crystal; space group; system; theory; theoretical band gap [eV]; experiment
ordered Cd0.5Zn0.5S; No. 115; -; SCAN; 1.9; -
AgCoO2; R-3m; on the lattice of NaCoO2; PW91; 0.4; -
NaTaO3; Amm2; -; HSE06; 3.7; NaTaO3 (orthorhombic, Pnma): band gap 4.1 eV (direct)
Ge13Si; No. 160; +3% biaxial strain in the (10-10) plane, other dimensions held; PBEsol; 0.0; -
HfSSe; -; sheet; rSCAN; 1.0; -
Ag2HfWS6; No. 146; -; rev-vdW-DF2; 0.2; -
Bi2TeSe; R-3m; -; r2SCAN; 0.0; -
FeCoPtNi; Pmmm; -1.5% uniaxial strain along [010]; RPBE; 0.0; -
Zr2TiGeO8; No. 8; -3.6% biaxial strain in the (010) plane; GLLB-SC; 5.6; -
InSe; -; sheet; PBEsol+D3(BJ)+SOC; 1.7; -
vacancy-ordered double perovskite Cs2SnCl6; Fm-3m; -3% biaxial strain in the (001) plane; HSE06@PBE; 3.8; unstrained Cs2SnCl6 (vacancy-ordered double perovskite, Fm-3m): band gap 3.9 eV
SiP2O7; No. 176; started as P63; revPBE; 6.2; -
SbB7P8; No. 25; -; HSE06+D3(BJ); 0.0; -
ordered Cd0.75Zn0.25Se; No. 6; +1.6% uniaxial strain along [100]; HSE06@PBE; 1.4; -
W2GeSi3; Aem2; -; PBE; 0.0; -
Sc2O3; No. 12; at 4 GPa; LDA; 3.7; Sc2O3 (Ia-3) at ambient pressure: band gap 6.3 eV
ordered NaCl0.8Br0.2; No. 166; +2.4% biaxial strain in the (0001) plane, other dimensions held; LDA; 4.0; -
tetragonal SiS2; No. 122; -; HSE06; 3.9; -
Cd2Mn2SeTe3; No. 156; -; r2SCAN; 0.0; -
ScAlO3; No. 12; -0.75% uniaxial strain along [100]; PBEsol; 4.2; -
wurtzite LiI; -; -0.75% biaxial strain in the (0001) plane; HSE03; 5.3; LiI (P63mc): optical gap 6.12 eV (film, exciton spectrum)
BiSbSTe2; R3m; +1% biaxial strain in the (0001) plane; PBE+D3(BJ); 0.5; -
CrAlHfN3; No. 107; -; PBEsol; 0.0; -
Pb2ZrHfO6; Fm-3m; -; revPBE; 2.3; -